With PET-OMat-S (machine-learned potential), we obtain for HfCu4Al3 (P4/mmm) an elastic stiffness constant C44 of 73.48 GPa, a Poisson's ratio (Voigt–Reuss–Hill average) of 0.318, a polycrystalline longitudinal sound velocity of 5.082 km/s, a polycrystalline shear wave velocity of 2.625 km/s and an elastic Debye temperature θ_D of 361.5 K.
With HSE, we obtain for EuLiSF (P4/nmm) an elastic stiffness constant C44 of 35.95 GPa, a largest single-site spin moment (m_max) of 6.861 μB, a Poisson's ratio (Voigt–Reuss–Hill average) of 0.238, a polycrystalline longitudinal sound velocity of 4.422 km/s, a polycrystalline shear wave velocity of 2.591 km/s and an elastic Debye temperature θ_D of 330.1 K.
Calculations on YB2C2 (I4/mcm) with PET-OMAD-S (machine-learned potential) yield an elastic stiffness constant C44 of 80.30 GPa, a Poisson's ratio (Voigt–Reuss–Hill average) of 0.224, a polycrystalline longitudinal sound velocity of 8.781 km/s, a polycrystalline shear wave velocity of 5.239 km/s and an elastic Debye temperature θ_D of 802.2 K. As measured, YB2C2 (P4/mbm) has a Debye temperature of 680 K (polycrystal, calorimetric, T^3 term of the heat capacity).
Calculations on Al4BSb5 (R3m) with PET-MAD-S 1.6 (machine-learned potential) yield an elastic stiffness constant C44 of 29.76 GPa, a Poisson's ratio (Voigt–Reuss–Hill average) of 0.257, a hardness (Vickers, empirical estimate) of 4.852 GPa, a polycrystalline longitudinal sound velocity of 4.704 km/s, a polycrystalline shear wave velocity of 2.692 km/s and an elastic Debye temperature θ_D of 295.9 K.
Calculations on TiSi3C4 (R3m) with PET-OMAD-S (machine-learned potential) yield an elastic stiffness constant C44 of 48.86 GPa and a Poisson's ratio (Voigt–Reuss–Hill average) of 0.290.
Calculations on Hf2RhCu (P4/mmm) with PET-OMAD-S (machine-learned potential) yield an elastic stiffness constant C44 of 49.06 GPa and a Poisson's ratio (Voigt–Reuss–Hill average) of 0.414.
Calculations on RuZnGa2 (P4/mmm) with GGA-PBEsol yield an elastic stiffness constant C44 of 73.68 GPa, a Drude plasma energy ħω_p averaged over directions of 5.663 eV, an ab-plane unscreened plasma frequency of 5.552 eV, a c-axis unscreened plasma energy of 5.879 eV, a ρ_0λ averaged over transport directions of 9.622 10⁻¹⁶ Ω m² and a product of resistivity and electron mean free path in the ab plane of 9.698 10⁻¹⁶ Ω m².
With GGA-PBEsol, we obtain for V4LiCuC2 (P-6m2) an elastic stiffness constant C44 of 9.78 GPa and a Poisson's ratio (Voigt–Reuss–Hill average) of 0.357.